* HgMgSeTe in R3m: HSEsol computed smallest direct gap 0.633 eV
* Mg2Zn4Se5Te in Cm, +1% biaxial strain in the (100) plane: M11 computed smallest direct gap 6.962 eV
* Ba3 Nb2 O9 Sr1 in P-3m1, No. 164: MS-PBEl computed smallest direct gap 3.343 eV
* Pb2 S1 Sn4 Te5 in P3m1, No. 156, +1.5% uniaxial strain along [11-20]: PBE0 computed smallest direct gap 1.127 eV
* Cd1 Na2 Se3 Si1 Te1 in Cm, No. 8, at 0.5 GPa: DFT-PBEsol computed smallest direct gap 1.359 eV
* ordered Hf0.2Ti0.8S2 in P-3m1, No. 164, +1.5% biaxial strain in the (0001) plane: SCAN computed smallest direct gap 0.520 eV
* Hf1 S8 Sn2 Zr1 in P2/m, No. 10, +2.25% shear strain between [100] and [010]: optB88-vdW (remark: doubtful: the gap is so narrow that the bands may be crossed or inverted) computed smallest direct gap 0.623 eV
* Hf1 O4 Sn1 in Cc, No. 9: PBE0@PBE computed smallest direct gap 6.355 eV
* litharge (PbO), -1% uniaxial strain along [100]: MN15 computed smallest direct gap 4.939 eV; vs lab value: unstrained PbO (P4/nmm): smallest direct gap = 2.84 eV (300 K, optical absorption)
* cubic antiperovskite Ca3SiO: SCAN computed smallest direct gap 0.151 eV; vs lab value: Ca3SiO (Pnma): band gap = 0.87 eV (powder, diffuse reflectance)
* Bi1 La1 O6 Zn2 in R-3, No. 148, +3.6% shear strain between [11-20] and [1-100]: DFT-HSE06 computed smallest direct gap 3.412 eV, energy relative to the unstrained cell 3.479 meV/atom, shear stress 2.183 GPa
* Cu1 Ga1 O6 Si2 in R3, No. 146: WC computed smallest direct gap 0.451 eV
* Cu4HfZrSe6 in Pm, -1.6% uniaxial strain along [010]: HSE06+D3(BJ) computed smallest direct gap 1.000 eV
* Bi2 Ge2 O7 in Fd-3m, No. 227, +2.4% uniaxial strain along [001], other dimensions held: DFT-HSE06 computed smallest direct gap 4.219 eV, hole mass (harmonic mean over directions) 2.375 m_e, energy relative to the unstrained cell 6.299 meV/atom, uniaxial stress, positive in tension 7.477 GPa
* Hf2 N2 Se1 in P63/mmc, No. 194, -0.8% biaxial strain in the (0001) plane: DFT-r2SCAN computed smallest direct gap 2.261 eV
* Cl6 O1 S1 Ti1 in P-1, No. 2, -3% biaxial strain in the (001) plane: r2SCAN+D3(BJ) computed smallest direct gap 2.688 eV
* Na2TlPSe4 in I-42m, on the lattice of Na2TlPS4: DFT-PBEsol computed smallest direct gap 1.782 eV
* Cs2BaPb2Te4 in C2/m, +2.4% shear strain between [001] and [010]: GW (G₀W₀@HSE06) computed smallest direct gap 1.703 eV
* γ-GaSe in R3m, No. 160, +1.5% uniaxial strain along [11-20]: r2SCAN+D3(BJ) computed smallest direct gap 1.292 eV; vs lab value: unstrained GaSe (R3m): band gap = 2.0 eV
* C16H4I4P4 in P-1, at 1.5 GPa: r2SCAN+D3(BJ) computed smallest direct gap 1.348 eV
* CsAgS3 in C2/c, +2% biaxial strain in the (001) plane: DFT-PBEsol computed smallest direct gap 1.457 eV
* SrCaY4O8 in Amm2, -1.2% biaxial strain in the (001) plane: DFT-HSE06 computed smallest direct gap 4.655 eV
* Al4 As1 Ga1 Sb4 in Imm2, No. 44: PBEsol+D3(BJ) computed smallest direct gap 0.584 eV
* Al4 S1 Se4 Te1 in Pmm2, No. 25, +1.5% biaxial strain in the (100) plane: DFT-HSE06 computed smallest direct gap 3.368 eV